| Crystal | Space group | System | Theory | Average volume per atom [Å³/atom] | lab value |
|---|---|---|---|---|---|
| SiO₂ | P4₁2₁2, tetragonal | at p = 4 GPa | BKS (force field) | 12 | SiO2 (P41212) at ambient pressure: volume 14.11 Å³/atom (10 K, diffraction) |
| baddeleyite-type NbNO | - | +3% axial strain in the [001] direction | PET-MAD-S 1.6 (machine-learned potential) | 11 | unstrained NbNO (P21/c): volume 10.65 Å³/atom (diffraction) |
| Ruddlesden-Popper Sr₂SnO₄ | I4/mmm, tetragonal | (110) in-plane biaxial strain of +0.8% | r2SCAN | 15 | - |
| Ge₂ZnO₃ | P4mm, tetragonal | - | LDA | 13 | - |
| Ni₆MoSi₆ | P6/mmm, hexagonal | (0001) in-plane biaxial strain of +2.4% | r2SCAN | 12 | - |
| MnCoPtNi | Pmmm, orthorhombic | (100) in-plane biaxial strain of -0.75% | MACE-MPA-0 (machine-learned potential) | 13 | - |
| TaVCSi | R3m | +1.5% biaxial strain in the (0001) plane | MACE-MPA-0 (machine-learned potential) | 13 | - |
| InAlN2 | P3m1 | - | PBEsol | 13 | - |
| eta-AuSn₄ | Ccce, orthorhombic | - | PBEsol | 25 | AuSn4 (Aea2): volume 24.84 Å³/atom (diffraction) |
| PtNi₃Si₄ | Pmc2₁, orthorhombic | +1% axial strain in the [100] direction | SevenNet-l3i5 (machine-learned potential) | 13 | - |
| pre-perovskite PbTiO3 | I4/m | -2.25% biaxial strain in the (110) plane | PBE | 15 | unstrained PbTiO3 (I4/m): volume 14.65 Å³/atom (293 K, diffraction) |
| Ge₃Si₅ | Amm2, orthorhombic | - | LAK | 22 | - |
| ScYAl₂N₄ | P2/m, monoclinic | (010) in-plane biaxial strain of -3% | PBEsol | 10 | - |
| TaMoS₄ | P6̄m2, hexagonal | - | PBE+D3(BJ) | 18 | - |
| B1 TaC | - | - | PBEsol | 11 | volume 11.04 Å³/atom (diffraction) |
| dhcp Au | - | +0.75% axial strain in the [0001] direction | PET-MAD-S 1.6 (machine-learned potential) | 18 | unstrained Au (Fm-3m): volume 16.96 Å³/atom (diffraction) |
| PbAl2TiO6 | Imm2 | - | PBE | 11 | - |
| Na₃Cr₃GeO₈ | P2/m, monoclinic | - | PBEsol | 11 | - |
| HgCrV₃O₁₀ | C2/m, monoclinic | - | PBE+U | 14 | - |
| TaNbAl₆ | C2/m, monoclinic | (001) in-plane biaxial strain of +1.2% | PET-MAD-S 1.6 (machine-learned potential) | 16 | - |
| Te | C2/m, monoclinic | - | PET-OMat-S (machine-learned potential) | 34 | Te (P3121): volume 33.99 Å³/atom (diffraction) |
| TlHF₂ | P4/mmm, tetragonal | - | PET-MAD-S 1.6 (machine-learned potential) | 18 | - |
| HgAgO | F4̄3m, cubic | - | PBEsol | 16 | - |
| PdTe₂ | P3̄m1, trigonal | at p = 6 GPa | PET-MAD-S 1.6 (machine-learned potential) | 23 | PdTe2 (P-3m1) at ambient pressure: volume 23.90 Å³/atom (113 K, diffraction) |
| Sn₃N₄ | P31c, trigonal | - | AM05 | 17 | - |
| h-BN | - | -0.8% axial strain in the [11̄00] direction | rev-vdW-DF2 | 9 | unstrained BN (P63/mmc): volume 9.04 Å³/atom (diffraction) |
| TlMnO₂F₂ | C2/c, monoclinic | - | PBE+U | 15 | - |
| InN | P6̄m2, hexagonal | - | PBE | 13 | InN (P63mc): volume 15.39 Å³/atom (diffraction) |
| WMoN2 | Pnnm | -0.8% biaxial strain in the (001) plane | PBE | 10 | - |
| Mo₄SSeTe₆ | Pm, monoclinic | -0.5% axial strain in the [010] direction | PBE+D3(BJ) | 23 | - |
| MnB₂ | P6/mmm, hexagonal | - | PBEsol | 7 | volume 7.92 Å³/atom (diffraction) |
| NiCu5Al2 | R-3m | -2% biaxial strain in the (11-20) plane | WC | 12 | - |